First-principles data

Q: What does HSE06@PBE give for ordered Ge0.5Si0.5O2(001) in P2_1/c, monoclinic (film 4.7 angstroms in thickness)?
A: The IP is 9.59 eV.

Task: estimate the vdW-DF-cx result for W3MoSi8 in Cmmm (remark: doubtful: it includes the strain energy of another functional's geometry).
Answer: ΔHf -0.41 eV/atom

Task: estimate the DFT (PBEsol) result for neutral W_Al in WAl12 in Im-3, cubic (supercell of 26 atoms, under aluminum-rich conditions) (remark: doubtful: it includes the strain energy of another functional's geometry).
Answer: defect formation energy 2.00 eV

Task: estimate the DFT-LDA result for P_Si (next to 4 C) in GeSi2C2Sn in P3m1, trigonal (1 out of 8) (remark: doubtful).
Answer: density of states N(E) averaged over approximately EF ± 0.4 eV 0.155 states/eV per atom

Task: estimate the DFT (PBEsol) result for VNbO4(100) in Imm2, orthorhombic (film 3.9 angstroms in thickness).
Answer: surface energy σ 0.46 J/m²

Q: What does DFT-LDA give for a sheet of InGaSSe in P63mc (2 layers) (remark: doubtful)?
A: The IP is 5.46 eV.

Task: estimate the revPBE result for CoCu2 in P-3m1.
Answer: net magnetic moment μ 0.55 Bohr magnetons per atom

Task: estimate the DFT (PBEsol) result for CuCrSe2(11-20) in R3m, rhombohedral (film 5.5 angstroms in thickness).
Answer: surface energy σ 0.60 J/m²

Task: estimate the DFT (PBE) result for MgSnBi2 in R3m, rhombohedral.
Answer: density of states N(E) averaged over approximately EF ± 0.4 eV 0.261 states/eV per atom

Task: estimate the DFT (PBEsol) result for CdIn2(001) in C2/m, monoclinic (film 22.8 angstroms in thickness).
Answer: density of states N(E) averaged over approximately EF ± 0.2 eV 0.439 states/eV per atom

Task: estimate the MACE-MPA-0 (machine-learned potential) result for the (001) surface of rock-salt LaSb in Fm-3m (9.8 Å film).
Answer: surface energy σ 0.48 J/m²

Task: estimate the DFT-LDA result for ordered Sn0.5Si0.5C(11-20) in R3m, rhombohedral (film 10.0 angstroms in thickness) (remark: doubtful: it includes the strain energy of another functional's geometry).
Answer: surface energy σ 2.15 J/m²

Task: estimate the WC result for a (001)-cut slab of LaSe (thickness t ≈ 9 Å).
Answer: work function φ 2.44 eV

Task: estimate the rVV10 result for a two-dimensional crystal of MoSSe in P-3m1, trigonal (3-layer) (remark: doubtful).
Answer: electron affinity 4.02 eV

Task: estimate the PBE+U result for Bi2FeAlO6 in R3, rhombohedral.
Answer: maximum spin magnetic moment on a single atom 4.130 Bohr magnetons

Task: estimate the revPBE result for tausonite (SrTiO3).
Answer: mean atomic volume 12.5 Å3/atom
As measured, it has a volume of 11.91 Å³/atom (diffraction).

Q: What does r2SCAN meta-GGA give for the (010) surface of RuIr5 in C2/m (16.2 Å film)?
A: The calculated energy band gap is 0.00 eV.

Task: estimate the PET-OMat-S (machine-learned potential) result for In3Ga2PAs4(11-20) in R3m, rhombohedral (film 6.3 angstroms in thickness).
Answer: surface energy σ 0.51 J/m²

Q: What does DFT (PBE) give for the (010) surface of SnGe2Te3 in Cm (8.6 Å film)?
A: The surface energy σ is 0.18 J/m².

Q: What does r2SCAN meta-GGA give for neutral v_Zn in MgZnSiO4 in Imma, orthorhombic (supercell size: 28 atoms, reference: pure elements)?
A: The defect formation energy is 5.36 eV.

Q: What does MACE-MPA-0 (machine-learned potential) give for the (100) surface of orthorhombic ZnSiN2 in Pna21 (10.5 Å film)?
A: The surface energy σ is 1.88 J/m².

Q: What does r2SCAN meta-GGA give for B_C (next to 3 Si and 1 Ta) in TaWSi2C4 in P3m1, trigonal (1 out of 16)?
A: The substitutional energy is 1.28 eV.

Q: What does SevenNet-0 (machine-learned potential) give for a (110) slab of schiavinatoite (BNbO4) (film 8.9 angstroms in thickness)?
A: The surface energy σ is 1.21 J/m².

Q: What does HSE06+D3(BJ) give for CuAlTe2 in P3m1?
A: The calculated E_LUMO − E_HOMO is 0.192 eV.